HfTiAl (P6$_{3}$/mmc, hexagonal) was studied in TPSS, where its volume per atom equals 18.0 Å³ per atom. Within DFT (r2SCAN), tetragonal LaVO$_{4}$ (uniaxially strained by -2% along [100]) is found to have a volume per atom of 15.0 Å³ per atom. As measured, unstrained LaVO4 (P21/c) has a volume of 13.90 Å³/atom (293 K, diffraction). Cu$_{2}$CdGeTe$_{4}$ (I-4, tetragonal) (-4.5% (001) biaxial strain) was studied in vdW-DF2, where its volume per atom equals 31.5 Å³ per atom. BaPbSc$_{4}$O$_{8}$ (F-43m, cubic) was studied in hybrid DFT (HSE06), where its volume per atom equals 14.7 Å³ per atom. Within SevenNet-l3i5 (machine-learned potential), NiCu$_{6}$ (C2/m, monoclinic) (uniaxially strained by -1.5% along [010]) is found to have a volume per atom of 11.6 Å³ per atom. CrInF$_{6}$ (R-3, rhombohedral) was studied in MACE-MPA-0 (machine-learned potential), where its volume per atom equals 14.5 Å³ per atom. LaYAg3Zn (Cm) was studied in SevenNet-l3i5 (machine-learned potential), where its volume per atom equals 23.2 Å³ per atom. NiMo2Si2 (C2/m) was studied in DFT (r2SCAN), where its volume per atom equals 13.2 Å³ per atom. Within DFT (LDA), Pb$_{3}$CdS$_{4}$ (P-43m, cubic) is found to have a volume per atom of 31.0 Å³ per atom. Ti2AlC MAX phase (P63/mmc) was studied in DFT-PBEsol, where its volume per atom equals 13.6 Å³ per atom. Within DFT-PBEsol, Ca$_{2}$CuGe$_{2}$ (C2/m, monoclinic) (uniaxially strained by -1% along [100]) is found to have a volume per atom of 20.6 Å³ per atom. Within DFT (r2SCAN), Zn$_{2}$SeO (P-4m2, tetragonal) is found to have a volume per atom of 16.4 Å³ per atom. alpha-Ti (P63/mmc) (+1% biaxial strain in the (11-20) plane) was studied in PET-OMat-S (machine-learned potential), where its volume per atom equals 17.6 Å³ per atom. Experiment gives unstrained Ti (P63/mmc) a volume of 17.66 Å³/atom (diffraction). Ba$_{3}$SrO$_{4}$ (Amm2, orthorhombic) was studied in DFT (r2SCAN), where its volume per atom equals 26.0 Å³ per atom. thortveitite-type In$_{2}$Si$_{2}$O$_{7}$ (under 10 GPa pressure) was studied in DFT (r2SCAN), where its volume per atom equals 11.4 Å³ per atom. When In2Si2O7 (C2/m) at ambient pressure is measured, the volume is 11.89 Å³/atom (300 K, diffraction). Within SevenNet-l3i5 (machine-learned potential), Cu5Au5Sn2 (P2) is found to have a volume per atom of 16.5 Å³ per atom.